DFT results

LDA run on zirconium disulfide, freestanding sheet, with the lattice vectors of TiS₂ (remark: without LO-TO splitting) finished: highest-frequency Γ mode without LO–TO splitting = 385 cm-1
GLLB-SC run on cubic CaTiO3 (Pm-3m) (remark: doubtful) finished: harmonic mean of the directional hole effective masses = 1.399 m0
PET-OMAD-S (machine-learned potential) run on GaAuK₂H₆ (No. 225), at a pressure of 3 GPa finished: cell volume per atom = 11.0 Å3/atom
MACE-MPA-0 (machine-learned potential) run on Co₄MnW₃P₄ (No. 6), +1.6% (010) biaxial strain, out-of-plane dimension fixed finished: strain-induced change in total energy = 8.828 meV/atom, average in-plane normal stress (+ tensile, − compressive) = 7.238 GPa
HSE03 run on BiSbTe3 (P21/m) finished: computed VBM–CBM gap = 0.37 eV
SCAN run on SnZrO₄ (No. 164), ε_biax = +1.5% in the (0001) plane finished: computed lowest direct band-gap energy E_dir = 2.445 eV
r2SCAN run on RhRu (No. 5), at a pressure of 16 GPa finished: a-axis length = 7.997 angstrom, b-axis lattice constant = 4.617 angstrom, c = 4.998 angstrom, crystal density = 12.99 g/cm^3, mean NN distance = 2.610 angstrom, minimum first-shell coordination distance d_min of Ru = 2.607 angstrom
GFN1-xTB (tight binding) run on Al₄P₂AsSb (No. 111) (remark: without LO-TO splitting) finished: highest-frequency Γ mode without LO–TO splitting = 392 cm-1
PBEsol run on Ti₂Zr₂HfN₅ (No. 160), ε_biax = +2.4% in the (0001) plane finished: ε_⊥ (normal to the (0001) plane) = -1.911 %
MACE-MPA-0 (machine-learned potential) run on cubic perovskite barium titanate finished: wavenumber of the lowest-lying optical phonon at the Brillouin zone centre (negative if imaginary) = -234.1 cm-1
PBEsol run on Fe₃Y (No. 166), ε_biax = -1% in the (0001) plane finished: ε_⊥ (normal to the (0001) plane) = 0.715 %
PBE run on Tl3BiSbCl9 (P3m1) finished: harmonic mean of the directional hole effective masses = 0.882 m0
PBE run on wurtzite zinc selenide (No. 186), ε_biax = -1.5% in the (0001) plane finished: cell volume per atom = 23.8 Å3/atom; vs experimental value: unstrained ZnSe (P63mc): volume = 22.39 Å³/atom (diffraction)
PBE run on Al₂AsSb (No. 160) finished: wavenumber of the lowest-lying optical phonon at the Brillouin zone centre (negative if imaginary) = 61.80 cm-1
EAM (force field) run on NiCo (No. 227) finished: ΔE relative to the R3̄m configuration = 33.13 meV/atom
r2SCAN run on TlPI₄ (No. 65) (remark: doubtful: it includes the strain energy of another functional's geometry) finished: formation energy from the elements = -0.30 eV atom⁻¹